Computed values

Within MACE-MPA-0 (machine-learned potential), lutetium oxide (Lu$_{2}$O$_{3}$) [R-3c] is found to have an atomic volume of 13.6 Å³/atom. When Lu2O3 (I213) is measured, the volume is 14.02 Å³/atom (diffraction).
Within PBE, SrZrPt$_{2}$Ga$_{2}$ [Imm2] (at 0.5 GPa) is found to have an atomic volume of 20.6 Å³/atom.
Within GFN1-xTB (tight binding), Bi3Se4 [R-3m] (+0.8% uniaxial strain along [1-100]) is found to have an atomic volume of 26.0 Å³/atom. As measured, unstrained Bi3Se4 (R-3m) has a volume of 29.67 Å³/atom (diffraction).
Within SCAN, YScInN$_{3}$ [I4mm] (-2% biaxial strain in the (100) plane) is found to have an atomic volume of 12.6 Å³/atom.
TiNb$_{6}$N$_{7}$ [R-3m] was studied in PBEsol, where its atomic volume equals 10.3 Å³/atom.
Within r2SCAN, dhcp palladium is found to have an atomic volume of 15.0 Å³/atom. When Pd (Fm-3m) is measured, the volume is 14.71 Å³/atom (diffraction).
4H-Si [P63/mmc] was studied in GFN1-xTB (tight binding), where its atomic volume equals 22.0 Å³/atom. In the lab, Si (Fd-3m) shows a volume of 20.02 Å³/atom (diffraction).
Within CHGNet 0.3.0 (machine-learned potential), InGaSc2N4 [R3m] (-1.5% biaxial strain in the (0001) plane) is found to have an atomic volume of 14.0 Å³/atom.
Within MEAM (force field), rock-salt TiC [Fm-3m] (+1% biaxial strain in the (111) plane) is found to have an atomic volume of 10.9 Å³/atom. In the lab, unstrained TiC (Fm-3m) shows a volume of 10.13 Å³/atom (diffraction).
Within PBEsol, Zr$_{3}$TiN$_{4}$ [Pm-3m] is found to have an atomic volume of 11.3 Å³/atom.
Within PBE, Y$_{10}$NiHg$_{3}$ [P6$_{3}$/mmc] is found to have an atomic volume of 27.8 Å³/atom.
Within PBE+D3(BJ), Zn$_{2}$PCl [P3m1] (+2% biaxial strain in the (0001) plane) is found to have an atomic volume of 22.8 Å³/atom.
Within PBEsol, AgHgO [P4/mmm] is found to have an atomic volume of 16.8 Å³/atom.
Within PBE, CuAl2-type AgIn$_{2}$ (+1.2% biaxial strain in the (100) plane) is found to have an atomic volume of 24.0 Å³/atom. Experiment gives unstrained AgIn2 (I4/mcm) a volume of 22.17 Å³/atom (diffraction).
InAlN$_{2}$ [P4/mmm] was studied in PET-MAD-S 1.6 (machine-learned potential), where its atomic volume equals 10.6 Å³/atom.
Within PBE+U, Dy$_{3}$EuZn$_{5}$Si$_{6}$ [Cmc2$_{1}$] is found to have an atomic volume of 19.8 Å³/atom.
Sr2TiNbO6 [I4/m] (-1% uniaxial strain along [100]) was studied in PBEsol, where its atomic volume equals 12.3 Å³/atom.
Within r2SCAN+rVV10, InB$_{2}$As$_{3}$ [Fmm2] is found to have an atomic volume of 21.4 Å³/atom.
Within LDA, Zr$_{5}$Sn$_{3}$O [P6$_{3}$/mcm] is found to have an atomic volume of 18.8 Å³/atom.
osbornite (titanium nitride) (+3% biaxial strain in the (110) plane) was studied in LAK, where its atomic volume equals 10.2 Å³/atom. In the lab, unstrained TiN (Fm-3m) shows a volume of 9.51 Å³/atom (diffraction).
BaCa$_{2}$Co$_{6}$O$_{12}$ [P-6] was studied in PBE+U, where its atomic volume equals 11.1 Å³/atom.
RhCuAl2 [P4mm] (+2% biaxial strain in the (001) plane) was studied in BLYP, where its atomic volume equals 15.2 Å³/atom.
rutile vanadium dioxide (+2% uniaxial strain along [001]) was studied in PET-OMat-S (machine-learned potential) (remark: doubtful: it relaxed to a cell whose proportions differ from the given one's by over 8%), where its atomic volume equals 10.4 Å³/atom. In experiments on unstrained VO2 (P42/mnm), the volume is 9.77 Å³/atom (diffraction).
Within rev-vdW-DF2, Ge$_{2}$Ga$_{2}$Se$_{5}$ [P-3m1] is found to have an atomic volume of 22.2 Å³/atom.
tetragonal lead titanate [P4mm] (-1.6% biaxial strain in the (001) plane) was studied in PBEsol, where its atomic volume equals 12.9 Å³/atom. Experiment gives unstrained PbTiO3 (P4mm) a volume of 12.66 Å³/atom (90 K, diffraction).
Zn$_{5}$SSe$_{2}$Te$_{2}$ [R3m] was studied in r2SCAN+D3(BJ), where its atomic volume equals 23.9 Å³/atom.
Within PET-OMAD-S (machine-learned potential), SiSn [P3m1] is found to have an atomic volume of 26.9 Å³/atom.
YbTiWO$_{6}$ [P4mm] was studied in PBEsol, where its atomic volume equals 12.5 Å³/atom.
Rb$_{3}$Na$_{2}$Br$_{5}$ [I4/mmm] (+3% biaxial strain in the (001) plane) was studied in PBE, where its atomic volume equals 39.6 Å³/atom.
WSTe [R3m] was studied in PET-OMat-S+D3(BJ) (machine-learned potential), where its atomic volume equals 20.6 Å³/atom.
Within r2SCAN, trigonal tellurium [P3$_{1}$21] is found to have an atomic volume of 36.0 Å³/atom. In the lab, it shows a volume of 33.77 Å³/atom (diffraction).
Cs$_{2}$KMnF$_{6}$ [I4/mmm] was studied in PBE+U, where its atomic volume equals 19.6 Å³/atom.